Compound & Space group & System & Method & Remark & Result & measured \\
\hline
cubic Ca$_{2}$AuSi (calcium gold silicide) & No. 225 & - & DFT-HSE06 & - & calculated energy band gap 0.00 eV & - \\
orthorhombic Mn$_{5}$As (manganese arsenide) & No. 65 & - & DFT-r2SCAN & doubtful: it relaxed to a cell whose proportions differ from the given one's by over 8% & min. optical phonon freq. at Γ (imag. as negative) 99.27 cm-1 & - \\
monoclinic YScO$_{4}$ (yttrium scandium oxide) & No. 8 & at a pressure of 9 GPa & DFT (LDA) & - & V/N 10.6 Å³ per atom & - \\
rhombohedral intermetallic LaYBi$_{2}$ & No. 166 & +1% equibiaxial strain in (10$\bar{1}$0) & MACE-MPA-0 (machine-learned potential) & - & V/N 34.8 Å³ per atom & - \\
orthorhombic intermetallic TaPd$_{2}$ & No. 71 & +3.6% (001) biaxial strain, out-of-plane dimension fixed & optPBE-vdW & - & avg. Fermi velocity v$_{F}$ 4.645 10⁵ m/s; strain energy 53.95 meV per atom; direction-averaged in-plane stress σ$_{ip}$ (positive for tension) 13.72 GPa & - \\
trigonal mercuric oxide & No. 154 & - & BLYP+D3(BJ) & - & V/N 17.2 Å³ per atom & HgO (Imm2): volume 16.13 Å³/atom (diffraction) \\
trigonal Mg$_{2}$CdZn$_{3}$Te$_{6}$ (magnesium cadmium zinc telluride) & No. 156 & +2.4% equibiaxial strain in (0001) & DFT-PBEsol & without LO-TO splitting & ω$_{max}$(Γ) 276 cm-1 & - \\
orthorhombic Ca$_{3}$ZnO$_{4}$ (calcium zinc oxide) & No. 65 & -0.8% uniaxial strain parallel to [001] & DD-RSH-CAM & - & calculated energy band gap 6.14 eV & - \\
tetragonal CsKCa$_{2}$Sb$_{2}$ (cesium potassium calcium antimonide) & No. 99 & - & DFT (LDA) & - & V/N 38.2 Å³ per atom & - \\
ZnGa2SeSTe2 & P1 & - & DFT-PBEsol & doubtful & average electronic part of the relative permittivity 9.190; isotropically averaged refractive index n(λ → ∞) 3.031 & - \\
monoclinic TaNb$_{3}$B$_{4}$ (tantalum niobium boride) & No. 8 & - & r2SCAN+SOC & - & E$_{f}$ -0.86 eV per atom & - \\
rhombohedral intermetallic Ni$_{3}$InSn$_{2}$ & No. 155 & - & DFT-r2SCAN & - & E$_{f}$ -0.16 eV per atom & - \\